{"formula": "RhZn₃As₃", "sg": "#1", "xc": "r2SCAN+rVV10", "formation energy from the elements [eV per atom]": -0.26}
{"formula": "sodium orthoniobate", "sg": "#121", "xc": "DFT-r2SCAN", "formation energy from the elements [eV per atom]": -2.37}
{"formula": "IrSiO₄", "sg": "#1", "xc": "DFT-r2SCAN", "formation energy from the elements [eV per atom]": -1.85}
{"formula": "Cu₂RuO₅", "sg": "#71", "xc": "DFT-r2SCAN", "formation energy from the elements [eV per atom]": -0.70}
{"formula": "Sc3TiPd4Sb4", "sg": "P-43m", "xc": "r2SCAN+rVV10", "formation energy from the elements [eV per atom]": -0.98}
{"formula": "BaSrBe4P4", "sg": "Cmmm", "xc": "DFT-r2SCAN", "formation energy from the elements [eV per atom]": -0.84}
{"formula": "AcFe₂Ge₂", "sg": "#12", "xc": "DFT-r2SCAN", "formation energy from the elements [eV per atom]": -0.27}
{"formula": "PtAl₄Ge₅", "sg": "#2", "xc": "DFT-r2SCAN", "formation energy from the elements [eV per atom]": -0.30}
{"formula": "Bi3GaTe6", "sg": "P31m", "xc": "r2SCAN+rVV10", "formation energy from the elements [eV per atom]": -0.25}
{"formula": "Zr9C", "sg": "P63/mmc", "xc": "DFT-r2SCAN", "formation energy from the elements [eV per atom]": -0.19}
{"formula": "Hf₃BN₅", "sg": "#55", "xc": "DFT-r2SCAN", "formation energy from the elements [eV per atom]": -1.70}
{"formula": "Ti₃VN₄", "sg": "#221", "xc": "r2SCAN-L", "formation energy from the elements [eV per atom]": -1.70}
{"formula": "GaSe", "sg": "C2/m", "xc": "vdW-DF-cx", "formation energy from the elements [eV per atom]": -0.49, "experimental value": "GaSe (P-6m2): formation enthalpy -159 kJ/mol, or -0.824 eV/atom (298 K)"}
{"formula": "ordered CuSn₁.₅Si₀.₅N₂", "sg": "#6", "xc": "r2SCAN+rVV10", "formation energy from the elements [eV per atom]": -0.16}
{"formula": "InGaSbAs", "sg": "P3m1", "xc": "r2SCAN+rVV10", "formation energy from the elements [eV per atom]": -0.18}
{"formula": "Rh₂RuTe₆", "sg": "#62", "xc": "r2SCAN+rVV10", "formation energy from the elements [eV per atom]": -0.45}
{"formula": "Sr₂Nb₂O₅", "sg": "#63", "xc": "DFT-r2SCAN", "formation energy from the elements [eV per atom]": -2.88}
{"formula": "Ca₂LaGaS₅", "sg": "#62", "xc": "DFT-r2SCAN", "formation energy from the elements [eV per atom]": -2.01}
{"formula": "Mg₂MnH₆", "sg": "#225", "xc": "DFT-r2SCAN", "formation energy from the elements [eV per atom]": -0.21}
{"formula": "SrLaAlTcO₆", "sg": "#10", "xc": "DFT-r2SCAN", "formation energy from the elements [eV per atom]": -2.98}
{"formula": "ScAlP₂", "sg": "#156", "xc": "r2SCAN+rVV10", "formation energy from the elements [eV per atom]": -1.19}
{"formula": "NiCr₂ZrO₆", "sg": "#73", "xc": "r2SCAN+U", "formation energy from the elements [eV per atom]": -2.50}
{"formula": "TiOs₃O₈", "sg": "#71", "xc": "DFT-r2SCAN", "formation energy from the elements [eV per atom]": -1.58}
{"formula": "CuAl₂Sn₂P₅", "sg": "#156", "xc": "r2SCAN+rVV10", "formation energy from the elements [eV per atom]": -0.26}
{"formula": "BiInTe2", "sg": "R-3m", "xc": "r2SCAN+rVV10", "formation energy from the elements [eV per atom]": -0.29}
{"formula": "FeGa₂Sn", "sg": "#8", "xc": "DFT-r2SCAN", "formation energy from the elements [eV per atom]": 0.00}
{"formula": "Al(H₂PO₄)₃", "sg": "#161", "xc": "r2SCAN+rVV10", "formation energy from the elements [eV per atom]": -2.00}
{"formula": "Mo₅Ga₂", "sg": "#10", "case": "spin polarization neglected", "xc": "DFT-r2SCAN", "formation energy from the elements [eV per atom]": -0.16}
{"formula": "FeBe₂B₂", "sg": "#58", "xc": "DFT-r2SCAN", "formation energy from the elements [eV per atom]": 0.12}
{"formula": "vanadium monoxide", "sg": "#166", "xc": "DFT-HSE06", "formation energy from the elements [eV per atom]": -2.45, "experimental value": "VO (face-centred cubic, Fm-3m): formation enthalpy -431.8 kJ/mol (298 K)"}
{"formula": "YFeSi", "sg": "#129", "xc": "DFT-r2SCAN", "formation energy from the elements [eV per atom]": -0.55}
{"formula": "Mg₅SiP₂", "sg": "#59", "xc": "r2SCAN+rVV10", "formation energy from the elements [eV per atom]": -0.55}